Simulation summary

Within MACE-MPA-0+D3(BJ) (machine-learned potential), the magnesium tantalum oxide MgTa₂O₆ (P4₂/mnm) ([110] axis strained uniaxially by -1.6%) (remark: without LO-TO splitting) is found to have a highest-frequency Γ mode without LO–TO splitting of 894 1/cm.
Within optB88-vdW, Ge₃S₅Se (Cm) (+3% (001) biaxial strain) (remark: without LO-TO splitting) is found to have a highest-frequency Γ mode without LO–TO splitting of 354 1/cm.
Within MACE-MPA-0 (machine-learned potential), the lead magnesium tin selenide Pb₂MgSnSe₄ (P2/m) (at the lattice parameters of Pb₂CdSnSe₄) (remark: without LO-TO splitting) is found to have a highest-frequency Γ mode without LO–TO splitting of 170 1/cm.
Within DFT (PBEsol), Ti2Cr (Cmcm) (-1% biaxial strain in the (001) plane) (remark: without LO-TO splitting) is found to have a highest-frequency Γ mode without LO–TO splitting of 278 1/cm.
Zn₄Mg₂TeSSe₄ (C2/m) (at the lattice parameters of Mg₂Cd₄TeSSe₄) was studied in r2SCAN meta-GGA (remark: without LO-TO splitting), where its highest-frequency Γ mode without LO–TO splitting equals 242 1/cm.
L12 Ni3Ge (Pm-3m) (-3% biaxial strain in the (111) plane) was studied in DFT (PBEsol) (remark: without LO-TO splitting), where its highest-frequency Γ mode without LO–TO splitting equals 343 1/cm.
the cesium calcium lanthanum iodide CsCaLaI₆ (P312) was studied in DFT (PBEsol) (remark: without LO-TO splitting), where its highest-frequency Γ mode without LO–TO splitting equals 186 1/cm.
MgCs₂I₂Cl₂ (I4/mmm) ([100] axis strained uniaxially by -1.5%) was studied in r2SCAN meta-GGA (remark: without LO-TO splitting), where its highest-frequency Γ mode without LO–TO splitting equals 216 1/cm.
Experimentally, Si0.5Ge0.5 (diamond-type random alloy, Fd-3m) has a highest zone-centre phonon of 490 cm⁻¹ (film, 300 K, Raman scattering). Within Tersoff (force field), ordered Si₀.₅Ge₀.₅ (Imm2) (-1.6% (001) biaxial strain) (remark: without LO-TO splitting) is found to have a highest-frequency Γ mode without LO–TO splitting of 523 1/cm.
Pt (R3̄m) was studied in SOGGA (remark: without LO-TO splitting), where its highest-frequency Γ mode without LO–TO splitting equals 172 1/cm.
Within optB88-vdW, ZrHfS₃Te (P3m1) (remark: without LO-TO splitting) is found to have a highest-frequency Γ mode without LO–TO splitting of 324 1/cm.
Experiment gives unstrained ZnS (F-43m) a highest zone-centre phonon of 278 cm⁻¹ (at 16 K, by Raman scattering). Within DFT (PBEsol), 15R-ZnS ([11̄00] axis strained uniaxially by -3%) (remark: without LO-TO splitting) is found to have a highest-frequency Γ mode without LO–TO splitting of 342 1/cm.
MoGeP (P4/nmm) was studied in PET-MAD-S 1.6 (machine-learned potential) (remark: without LO-TO splitting), where its highest-frequency Γ mode without LO–TO splitting equals 332 1/cm.
LaAuMgSb2 (P3m1) was studied in r2SCAN meta-GGA (remark: without LO-TO splitting), where its highest-frequency Γ mode without LO–TO splitting equals 254 1/cm.
Experiment gives AlN (F-43m) a highest zone-centre phonon of 646 cm⁻¹ (film, infrared spectroscopic ellipsometry). AlN (P42/mnm) (at 6 GPa) was studied in DFT (PBEsol) (remark: without LO-TO splitting), where its highest-frequency Γ mode without LO–TO splitting equals 830 1/cm.
4H hexagonal Ag (+1% (0001) biaxial strain) was studied in PET-OMAD-S (machine-learned potential) (remark: without LO-TO splitting), where its highest-frequency Γ mode without LO–TO splitting equals 176 1/cm.
Within r2SCAN meta-GGA, the sodium platinum sulfide Na₂PtS₂ (Cmc2₁) (remark: without LO-TO splitting) is found to have a highest-frequency Γ mode without LO–TO splitting of 356 1/cm.
Within DFT (PBEsol), Ca2CoO3 (P-3m1) (remark: without LO-TO splitting) is found to have a highest-frequency Γ mode without LO–TO splitting of 510 1/cm.
PtHf₂Se₃STe₂ (Cm) (+3% (001) biaxial strain) was studied in rVV10 (remark: without LO-TO splitting), where its highest-frequency Γ mode without LO–TO splitting equals 329 1/cm.
Sn₃Si₄C₃ (R3m) (under biaxial strain of +3% in the (0001) plane, other dimensions fixed) was studied in PET-OMat-S (machine-learned potential) (remark: without LO-TO splitting), where its highest-frequency Γ mode without LO–TO splitting equals 763 1/cm.
In₈NP₇ (P4̄m2) was studied in DFT (PBEsol) (remark: without LO-TO splitting), where its highest-frequency Γ mode without LO–TO splitting equals 449 1/cm.
InAl2P2As (I-4m2) was studied in DFT (PBEsol) (remark: without LO-TO splitting), where its highest-frequency Γ mode without LO–TO splitting equals 419 1/cm.
the Pt-Hg-Zn compound PtHg₂Zn₃ (P4/mmm) was studied in DFT-LDA (remark: doubtful: it relaxed to a cell whose proportions differ from the given one's by over 8%; without LO-TO splitting), where its highest-frequency Γ mode without LO–TO splitting equals 198 1/cm.
the magnesium cadmium zinc sulfide MgCd₂Zn₃S₆ (Pmm2) was studied in PET-OMAD-S+D3(BJ) (machine-learned potential) (remark: without LO-TO splitting), where its highest-frequency Γ mode without LO–TO splitting equals 412 1/cm.
the calcium zinc oxide CaZnO₂ (I4₁/amd) was studied in DFT (PBEsol) (remark: without LO-TO splitting), where its highest-frequency Γ mode without LO–TO splitting equals 511 1/cm.
CsRbBi2S4 (C2) (+2.4% shear strain between [100] and [010]) was studied in r2SCAN meta-GGA (remark: without LO-TO splitting), where its highest-frequency Γ mode without LO–TO splitting equals 305 1/cm.
Within MACE-MPA-0+D3(BJ) (machine-learned potential), AlAsSe₃ (C2/m) (remark: without LO-TO splitting) is found to have a highest-frequency Γ mode without LO–TO splitting of 334 1/cm.
the V-Al compound V₃Al (P4/mmm) (under biaxial strain of -2.4% in the (100) plane, other dimensions fixed) was studied in HSE06 hybrid DFT (remark: without LO-TO splitting), where its highest-frequency Γ mode without LO–TO splitting equals 366 1/cm.
MnIrTe (F-43m) was studied in r2SCAN meta-GGA (remark: without LO-TO splitting), where its highest-frequency Γ mode without LO–TO splitting equals 186 1/cm.
Within PET-OMat-S (machine-learned potential), the gold aluminum sulfide AuAlS₂ (P6₃/mmc) (remark: without LO-TO splitting) is found to have a highest-frequency Γ mode without LO–TO splitting of 483 1/cm.
the sodium platinum oxide Na₂PtO₂ (P3̄m1) was studied in DFT (PBEsol) (remark: without LO-TO splitting), where its highest-frequency Γ mode without LO–TO splitting equals 393 1/cm.
Within PET-OMat-S (machine-learned potential), the Ag-Rh compound Ag₂Rh₅ (I4/mmm) ([001] axis strained uniaxially by +2%) (remark: without LO-TO splitting) is found to have a highest-frequency Γ mode without LO–TO splitting of 216 1/cm.